Crystal	Space group	Case	observed	Theory	Largest spin moment on one atom [μB]
NiO	R-3m	-	ordered moment 2 μB (rhombohedral, for Ni, neutron diffraction)	r2SCAN	1.572
EuPbS2	R-3m	-4.5% biaxial strain in the (0001) plane	-	r2SCAN	6.524
CrSBr	Pmmn	spins ferromagnetic	CrSBr (orthorhombic FeOCl-type, Pmmn): ordered moment 3.09 μB (for Cr, 1.8 K, neutron powder diffraction)	optB88-vdW	3.045
RbCuScN2	P-4m2	+3% uniaxial strain along [100]	-	HSE06	0.438